First-principles data

| compound | symmetry | case | method | remark | result | lab value |
|---|---|---|---|---|---|---|
| CdCa$_{2}$Ge | Fmmm, orthorhombic | +2% uniaxial strain along [001], other dimensions held | PBE | - | density of states within about 0.2 eV of the Fermi level 0.349 states/eV per atom; energy relative to the unstrained cell 1.872 meV/atom; uniaxial stress, positive in tension 1.316 GPa | - |
| NiAs-type molybdenum mononitride | - | +1% uniaxial strain along [0001] | PBEsol | - | density of states within about 0.2 eV of the Fermi level 0.805 states/eV per atom; mean Fermi velocity 3.622 10⁵ m/s; energy relative to the unstrained cell 1.177 meV/atom; uniaxial stress, positive in tension 4.224 GPa | - |
| NaSbP$_{2}$ | Fd-3m, cubic | - | r2SCAN | - | density of states within about 0.2 eV of the Fermi level 0.933 states/eV per atom | - |
| WSiC2 | P63mc | -3% uniaxial strain along [11-20] | r2SCAN | - | density of states within about 0.2 eV of the Fermi level 0.340 states/eV per atom | - |
| L12 SnPt$_{3}$ | Pm-3m, cubic | at 2 GPa | PBEsol | - | density of states within about 0.2 eV of the Fermi level 0.299 states/eV per atom; mean Fermi velocity 3.021 10⁵ m/s | - |
| AlCu$_{4}$Co$_{3}$ | P3m1, trigonal | - | PBE | - | density of states within about 0.2 eV of the Fermi level 0.573 states/eV per atom; spin polarisation near the Fermi level -42.94 %; largest spin moment on one atom 1.663 μB | - |
| B2 CdSc | - | - | LDA | - | density of states within about 0.2 eV of the Fermi level 1.106 states/eV per atom; mean Fermi velocity 3.194 10⁵ m/s | - |
| Cu3Mg2CdSb4 | P-42m | - | PBEsol | - | density of states within about 0.2 eV of the Fermi level 0.402 states/eV per atom | - |
| W$_{3}$GeSi$_{5}$ | Fmm2, orthorhombic | -2% uniaxial strain along [001] | LAK | doubtful | density of states within about 0.2 eV of the Fermi level 0.065 states/eV per atom | - |
| Ge$_{2}$Al$_{2}$Te$_{5}$ | P-3m1, trigonal | -2.4% biaxial strain in the (0001) plane | PW91 | doubtful | density of states within about 0.2 eV of the Fermi level 0.161 states/eV per atom | - |
| NiPt$_{2}$IrSi$_{4}$ | Pm, monoclinic | +0.5% biaxial strain in the (010) plane | PBE | - | density of states within about 0.2 eV of the Fermi level 0.247 states/eV per atom | - |
| KCo2As2 | I4/mmm | - | MS2 | - | density of states within about 0.2 eV of the Fermi level 0.342 states/eV per atom | - |
| NiCoGeSi | P2$_{1}$, monoclinic | -2.4% uniaxial strain along [100] | PBE | - | density of states within about 0.2 eV of the Fermi level 0.471 states/eV per atom; energy relative to the unstrained cell 4.081 meV/atom; uniaxial stress, positive in tension -4.579 GPa | - |
| PtPd | P4/mmm, tetragonal | on the lattice of NiPt | PBEsol | - | density of states within about 0.2 eV of the Fermi level 1.340 states/eV per atom; mean Fermi velocity 4.382 10⁵ m/s | - |
| Pt2La | Fd-3m | on the lattice of Mg2La | r2SCAN | doubtful | density of states within about 0.2 eV of the Fermi level 0.512 states/eV per atom | - |
| PdTiGe | P-62m, hexagonal | - | PBE | - | density of states within about 0.2 eV of the Fermi level 0.480 states/eV per atom | - |
| PbVTiS$_{6}$ | - | nanosheet | PBE | - | density of states within about 0.2 eV of the Fermi level 0.261 states/eV per atom | - |
| CrNb$_{2}$Hf$_{2}$N$_{5}$ | R3m, rhombohedral | -4.5% biaxial strain in the (0001) plane | PBEsol | - | density of states within about 0.2 eV of the Fermi level 0.340 states/eV per atom; spin polarisation near the Fermi level 2.69 %; largest spin moment on one atom 2.128 μB; energy relative to the unstrained cell 71.23 meV/atom; mean in-plane stress, positive in tension -25.14 GPa | - |
| V$_{3}$Ta$_{2}$C$_{5}$ | P-6m2, hexagonal | on the lattice of Ta2Nb3C5 | PBE | - | density of states within about 0.2 eV of the Fermi level 0.710 states/eV per atom; spin polarisation near the Fermi level 3.86 %; largest spin moment on one atom 0.736 μB | - |
| Pt2Mo-type VNi2 | Immm | +1% uniaxial strain along [100] | WC | - | density of states within about 0.2 eV of the Fermi level 0.881 states/eV per atom; mean Fermi velocity 3.359 10⁵ m/s | - |
| rocksalt niobium mononitride | - | on the lattice of ZrN | PBE | - | density of states within about 0.2 eV of the Fermi level 0.554 states/eV per atom; mean Fermi velocity 7.471 10⁵ m/s; shear modulus (Hill average) 83.58 GPa; Young's modulus (Hill average) 216.9 GPa; elastic constant C11 348.8 GPa; elastic constant C12 93.19 GPa | unstrained NbN (Fm-3m): shear modulus 165 GPa (Voigt average of elastic constants measured by neutron scattering), C11 608 GPa (295 K, neutron scattering), C12 134 GPa (295 K, neutron scattering); unstrained NbN (cubic, Fm-3m): Young's modulus 360 GPa (298 K) |
| VMoS$_{4}$ | P-6m2, hexagonal | -1.2% biaxial strain in the (0001) plane | optB88-vdW | - | density of states within about 0.2 eV of the Fermi level 0.349 states/eV per atom; spin polarisation near the Fermi level -28.80 %; largest spin moment on one atom 0.630 μB | - |
| NbSSe | - | nanosheet, +4.5% uniaxial strain in its plane, at right angles to a shortest lattice vector, other dimensions held | GFN1-xTB (tight binding) | - | density of states within about 0.2 eV of the Fermi level 1.547 states/eV per atom; energy relative to the unstrained cell 9.539 meV/atom; uniaxial stress, positive in tension 2.031 N/m | - |
| L12 InAg$_{3}$ | - | - | SCAN | doubtful | density of states within about 0.2 eV of the Fermi level 0.287 states/eV per atom | - |
| NbPSe | Immm, orthorhombic | - | PBEsol | - | density of states within about 0.2 eV of the Fermi level 0.471 states/eV per atom | - |
| TiScLa$_{2}$ | Pmm2, orthorhombic | - | PBE+rVV10L | - | density of states within about 0.2 eV of the Fermi level 1.518 states/eV per atom; mean Fermi velocity 1.698 10⁵ m/s | - |
| GaRhLi$_{2}$ | F-43m, cubic | +3% biaxial strain in the (001) plane | LDA | - | density of states within about 0.2 eV of the Fermi level 0.333 states/eV per atom; mean Fermi velocity 7.502 10⁵ m/s | - |
| SRO | I4/mcm, tetragonal | +2% uniaxial strain along [110] | PBE | - | density of states within about 0.2 eV of the Fermi level 0.466 states/eV per atom; spin polarisation near the Fermi level -34.02 %; largest spin moment on one atom 1.299 μB; energy relative to the unstrained cell 3.315 meV/atom; uniaxial stress, positive in tension 4.296 GPa | SrRuO3 (Pnma): ordered moment 1.4 μB (for Ru, at a low temperature, by neutron diffraction, on a powder) |
| SnInCo$_{2}$ | P4mm, tetragonal | at 4 GPa | LDA | - | density of states within about 0.2 eV of the Fermi level 1.498 states/eV per atom; mean Fermi velocity 1.696 10⁵ m/s; spin polarisation near the Fermi level -65.93 %; largest spin moment on one atom 0.995 μB | - |
| ScMg$_{4}$Ca | F-43m, cubic | on the lattice of CaMg4Y | PBEsol | - | density of states within about 0.2 eV of the Fermi level 0.867 states/eV per atom | - |
| CuCoPtNi | Pmmm | - | optB88-vdW | - | density of states within about 0.2 eV of the Fermi level 1.344 states/eV per atom; spin polarisation near the Fermi level -63.49 %; largest spin moment on one atom 1.721 μB | - |
| aluminum monoselenide | I4/mcm, tetragonal | - | PBEsol | - | density of states within about 0.2 eV of the Fermi level 0.083 states/eV per atom | - |